First-principles data

According to mBEEF, NiBa3O4 (space group R-3c) has a largest atomic spin magnetic moment of 1.375 Bohr magnetons.
According to r²SCAN, CoY6I10 (space group P-1) has a largest atomic spin magnetic moment of 0.485 Bohr magnetons.
At the HSE level, Y substituting for Ba in BaHOI (space group Pnma) (1 in 8) (remark: doubtful: differences from other cells or methods may come from unequal k-meshes, smearings or other settings) shows a largest atomic spin magnetic moment of 0.435 Bohr magnetons.
At the HSE level, a (001) film of PtNi2F8 (with a thickness of about 8 Å, orientation given in the ordered crystal's own axes) (remark: not the ground state) shows a largest atomic spin magnetic moment of 1.773 Bohr magnetons.
At the TASK level, neutral antisite Ca on the W sublattice (Ca_W) in WCaSr2N4 (space group Pmn2_1) (32-atom host supercell) (remark: doubtful: differences from other cells or methods may come from unequal k-meshes, smearings or other settings) shows a largest atomic spin magnetic moment of 0.685 Bohr magnetons.
At the DFT-LDA level, CrInBF6 (space group P1) shows a largest atomic spin magnetic moment of 3.889 Bohr magnetons.
According to HSE, the (11-20) MnTlSbI6 surface (space group P312) (15.0 Å thick film) has a largest atomic spin magnetic moment of 4.684 Bohr magnetons.
According to BEEF-vdW, angelellite (Fe4As2O11) (space group P-1) (remark: not the ground state) has a largest atomic spin magnetic moment of 3.999 Bohr magnetons. Experiment gives it an ordered moment of 4.37 μB (for Fe, neutron powder diffraction).
According to rVV10, a neutral missing H atom (v_H) (site 4 of 4) in AgCN4H4 (space group P-1) (40-atom host supercell) (remark: doubtful: differences from other cells or methods may come from unequal k-meshes, smearings or other settings) has a largest atomic spin magnetic moment of 0.188 Bohr magnetons.
At the GAM level, a Hg substitutional on In (Hg_In) in double perovskite InBa2SbO6 (1 in every 4 substituted) shows a largest atomic spin magnetic moment of 0.076 Bohr magnetons.
At the mBEEF level, the (110) CuNiCoTi surface (space group P4mm) (4.2 Å thick film) (remark: doubtful) shows a largest atomic spin magnetic moment of 1.367 Bohr magnetons.
At the N12 level, Ni2GeO4 (space group Fd-3m) shows a largest atomic spin magnetic moment of 1.509 Bohr magnetons. Experiment gives it an ordered moment of 2.2 μB (cubic, for Ni, 4.2 K).